Simulation summary

formula; space group; case; functional; theoretical E_gap [eV]; measured
tetragonal ZnMgGeSiP4; I-4; -; PBEsol; 1.2; -
tetragonal Al3CoPt2; P4/mmm; under uniaxial strain of +0.75% in the [110] direction; HSE06; 0.0; -
orthorhombic NiO2F; C2221; -; r2SCAN; 0.0; -
hexagonal SnNi3; -; +1.6% (10-10) biaxial strain; HSE06; 0.0; unstrained SnNi3 (P63/mmc): band gap 0 eV (a metal, no gap)
orthorhombic HgO; -; -; HSE06+D3; 2.6; band gap 2.2 eV
monoclinic Al2Ag2TeS3; C2; -; HSE06; 2.6; -
Nb3Rh; Pm-3n; +0.5% uniaxial strain along [110]; optPBE-vdW; 0.0; unstrained Nb3Rh (Pm-3n): band gap 0 eV (a metal, no gap)
rhombohedral MoW4Ta2; R-3m; under uniaxial strain of +1.6% in the [0001] direction; BEEF-vdW; 0.0; -
orthorhombic Ta2HgO6; Imm2; -; HSE06; 3.3; -
monoclinic SnHgAg2S3Se; Cm; -; LAK; 0.4; -
rhombohedral Ag3Si2; R-3m; in the unit cell of Cu3Si2; HSE06; 0.0; -
pyrite-type SiO2; Pa-3; -; TASK; 6.8; SiO2 (phase not stated): band gap 9.0 eV (indirect)